DFT results

We ran PBEsol on ordered ZnTe<sub>0.5</sub>S<sub>0.5</sub> [P-4m2, No. 115] and found that its bulk elastic modulus is 62 GPa.
We ran SevenNet-l3i5+D3(BJ) (machine-learned potential) on SrMgO2 [P4/mmm] and found that its bulk elastic modulus is 110 GPa.
When clausthalite (lead monoselenide) is calculated with PET-OMAD-S (machine-learned potential), the bulk elastic modulus is 48 GPa. When PbSe (Fm-3m) is measured, the bulk modulus is 47.9 GPa (rock salt, 298 K, high-pressure neutron powder diffraction).
We ran PBEsol on sphalerite zinc monoselenide (+1% biaxial strain in the (001) plane) and found that its bulk elastic modulus is 64 GPa. In experiments on unstrained ZnSe (zincblende, F-43m), the bulk modulus is 62 GPa (ultrasonic).
We ran PBEsol on CaZn3O4 [P-43m] and found that its bulk elastic modulus is 126 GPa.
We ran PBEsol on cubic perovskite potassium calcium trifluoride and found that its bulk elastic modulus is 53 GPa.
We ran PET-OMat-S (machine-learned potential) on InGaBAs<sub>3</sub> [Imm2, No. 44] and found that its bulk elastic modulus is 70 GPa.
When Mo<sub>3</sub>Ni [Pm-3m, No. 221] is calculated with PBEsol, the bulk elastic modulus is 263 GPa.
When CaMgGe [F-43m, No. 216] is calculated with PET-OMAD-S (machine-learned potential), the bulk elastic modulus is 46 GPa.
We ran PET-MAD-S 1.6 (machine-learned potential) on TiWRuC [P-6m2, No. 187] and found that its bulk elastic modulus is 254 GPa.
We ran r²SCAN on ordered AlAs<sub>0.5</sub>Sb<sub>0.5</sub> [P-4m2, No. 115] and found that its bulk elastic modulus is 64 GPa.
When Ta<sub>3</sub>Ru<sub>2</sub>Ti [P4/mmm, No. 123] is calculated with PBEsol, the bulk elastic modulus is 229 GPa.
We ran PBEsol on Pb<sub>3</sub>Se<sub>2</sub>Te [P-3m1, No. 164] and found that its bulk elastic modulus is 50 GPa.
We ran PET-OMAD-S (machine-learned potential) on YZrB<sub>4</sub> [Pmmm, No. 47] and found that its bulk elastic modulus is 192 GPa.
When NiRhAl<sub>2</sub> [P4/mmm, No. 123] is calculated with LDA, the bulk elastic modulus is 209 GPa.
When ordered GaAs<sub>0.75</sub>P<sub>0.25</sub> [P-43m, No. 215] is calculated with PBEsol, the bulk elastic modulus is 73 GPa.
We ran r²SCAN on HfWC [P3m1] and found that its bulk elastic modulus is 249 GPa.
We ran GFN1-xTB (tight binding) on B<sub>3</sub>PN<sub>2</sub> [Imm2, No. 44] and found that its bulk elastic modulus is 272 GPa.
We ran PBEsol on magnesium germanium nitride [P3m1, No. 156] and found that its bulk elastic modulus is 138 GPa.
We ran PBEsol on TaNbC [P3m1, No. 156] and found that its bulk elastic modulus is 254 GPa.
We ran PBEsol on Ga<sub>2</sub>AlP<sub>2</sub>As [Cm, No. 8] and found that its bulk elastic modulus is 80 GPa.
When NbRuNiSi<sub>2</sub> [I-4m2, No. 119] is calculated with PBEsol, the bulk elastic modulus is 217 GPa.
When La4BiSb3 [Pm-3m] is calculated with PBEsol, the bulk elastic modulus is 56 GPa.
We ran LDA on IrHg<sub>2</sub> [P4/mmm, No. 123] and found that its bulk elastic modulus is 143 GPa.
We ran PBEsol on 4H-gold [P6<sub>3</sub>/mmc, No. 194] and found that its bulk elastic modulus is 177 GPa. In the lab, Au (fcc, Fm-3m) shows a bulk modulus of 180 GPa.
When WNbCSi [Pmm2, No. 25] is calculated with PET-OMat-S (machine-learned potential), the bulk elastic modulus is 222 GPa.
When Ti<sub>2</sub>HfC<sub>2</sub>N [I4mm, No. 107] is calculated with PET-OMat-S (machine-learned potential), the bulk elastic modulus is 243 GPa.
When ordered In<sub>0.75</sub>Ga<sub>0.25</sub>As [P-4m2, No. 115] is calculated with PBEsol, the bulk elastic modulus is 58 GPa.
We ran PBEsol on ordered Si<sub>0.5</sub>Sn<sub>0.5</sub> [P-6m2, No. 187] (-1.6% biaxial strain in the (0001) plane) and found that its bulk elastic modulus is 69 GPa.
When B2 CaCd is calculated with PBEsol, the bulk elastic modulus is 36 GPa.
We ran PBEsol on hcp scandium and found that its bulk elastic modulus is 57 GPa. As measured, Sc (P63/mmc) has a bulk modulus of 56.7 GPa (298 K).
When NiSn<sub>2</sub> [P-3m1, No. 164] is calculated with PBEsol, the bulk elastic modulus is 78 GPa.